DFT results

[revTPSS] Mn3GaN (R-3m): density = 7.65 g/cm³, states at Fermi level = 0.55 per eV per atom
[r2SCAN] SrBiO3 (No. 14): elongation of the equilibrium shape = 1.009, flatness of the equilibrium shape = 1.02, share of the equilibrium shape on its main form of face = 28 %, mean surface energy of the equilibrium shape = 0.72 J/m², formation energy of a 5 nm particle = -1.907 eV per atom, sphericity of the equilibrium shape = 0.94
[B3LYP] Zn15GeO16 (No. 8): computed band gap = 2.45 eV
[HSE06] MgGa2GeN4 (No. 31): computed least direct gap = 3.68 eV
[r²SCAN+rVV10] (0 0 1)-oriented BaAg2SnS4 surface (No. 23): surface energy = 0.46 J/m²
[r2SCAN] Ir4Ge5 (No. 116): density = 12.85 g/cm³, energy above competing phases = -49 meV/atom, cohesive energy = 5.68 eV/atom
[r2SCAN] (1 0 1)-oriented Ba3PdAs2 surface (No. 62): work function = 2.05 eV
[r²SCAN+rVV10] LiAgO (No. 139): shear modulus = 26 GPa, Young's modulus = 70 GPa
[r2SCAN] Pt2Si2Sb (No. 194): formation energy = -0.47 eV per atom
[r2SCAN] hafnium pyrovanadate (No. 205): depth of the self-trapped hole's level = 1.34 eV, hole self-trapping energy = 0.54 eV
[r2SCAN] Sc2SeS (No. 160): magnetic moment = 0.00 μB per atom
[r2SCAN] YBi15O24 (P1), (10-1) surface: surface energy = 0.23 J/m²
[r2SCAN] TaRhP (No. 62): bulk modulus = 259 GPa
[r²SCAN+U] KFeTi3O8 (No. 8): largest atomic moment = 3.96 μB, magnetisation = 0.00 T, lead of parallel spins over the best other order = -2 meV per magnetic atom
[band alignment in G0W0 (on r²SCAN's bands)] CsBr2F (P4/mmm), (110) surface: ionisation energy by G0W0 = 7.79 eV, electron affinity by G0W0 = 3.14 eV
[r2SCAN] YNiPb (No. 186): density = 9.14 g/cm³, energy above competing phases = 36 meV/atom, cohesive energy = 4.33 eV/atom, states at Fermi level = 0.86 per eV per atom
[r2SCAN] Rh3Cu2 (No. 166): computed band gap = 0.00 eV
[r2SCAN] Y4Si3 (No. 220), interstitial sulfur (remark: with one Si atom pushed out of its site): volume that one added S atom takes up = 15.6 Å³
[r2SCAN] BaThO3 (Pm-3m), (210) surface (remark: perhaps lowered by a distortion): surface energy = 0.81 J/m²
[PBEsol] HfTiW4 (F-43m), (111) surface: surface energy = 3.37 J/m²
[an estimate of Ce³⁺'s light (r²SCAN+U ΔSCF and a learned potential's force constants)] BaGe(PO4)2 (No. 147): estimated Stokes shift of Ce³⁺ = 0.15 eV, estimated width of each of Ce³⁺'s two emission bands at 300 K = 157 meV
[RPBE] ZrMoSi (Pnma): adsorption energy of N by RPBE = -2.18 eV
[r²SCAN+rVV10] (10-14)-oriented magnesium zirconate surface (No. 161): surface energy = 1.94 J/m²
[r2SCAN] Sr2AgGe3 (No. 69): shear modulus = 39 GPa, Young's modulus = 94 GPa